compound & space group & measured & functional & theoretical band gap [eV] \\
\hline
delafossite AgScO2 & - & optical gap 3.8 eV (powder, diffuse reflectance) & r2SCAN & 2.52 \\
Y3CuSiS7 & P63 & - & HSE06 & 2.73 \\
NbVO5 & No. 85 & - & SCAN & 2.25 \\
LiHgSn2P2 & No. 164 & - & r2SCAN & 0.00 \\
potassium aluminum hexahydride & No. 14 & - & HSEsol & 3.94 \\
RhSnF7 & C2221 & - & r2SCAN & 1.60 \\
Sr3Al2O5Te & P4/mmm & - & HSE06 & 1.50 \\
AgMgCl3 & No. 148 & - & HSE06 & 4.61 \\
MoSn16Ge8Si7 & No. 81 & - & HSE06 & 0.66 \\
Ag2GeS3 & P21/c & Ag2GeS3 (Cmc21): band gap 1.98 eV (optical absorption edge) & HSE06 & 2.06 \\
CaPdO3 & No. 62 & - & HSE06 & 1.56 \\
magnesium monosulfide & No. 75 & - & HSE06 & 3.43 \\
Fe2Co3Al & No. 129 & - & r2SCAN & 0.00 \\
Ca2ThBrF5 & No. 166 & - & DD-r²SCANH with spin-orbit coupling & 1.88 \\
AlBPN & R3m & - & TASK & 1.34 \\
Ga13Al14Ge2As27 & No. 146 & - & HSEsol & 1.24 \\
zinc fluoroberyllate & No. 141 & - & HSE06 & 8.24 \\
Lu15Co16Ni17 & No. 166 & - & r2SCAN & 0.00 \\
KB4CN3 & No. 63 & - & r2SCAN & 2.00 \\
Ni5O8 & R-3m & - & r²SCAN+U & 0.95 \\
Bi2MoO6 & Pca21 & band gap 2.64 eV (orthorhombic gamma (Aurivillius), powder, UV-visible diffuse reflectance) & r2SCAN & 2.39 \\
BPS3 & No. 148 & - & HSE06 & 3.71 \\
bismuth orthoborate & No. 198 & - & DD-RSH-CAM with spin-orbit coupling & 5.12 \\
SnSi9 & No. 2 & - & HSE06 & 1.07 \\